Simulation summary

Sc2Sb in P4/nmm | PET-OMat-S (machine-learned potential) | mean atomic volume: 23.4 Å^3/atom; vs measured: volume 23.09 Å³/atom (293 K, diffraction)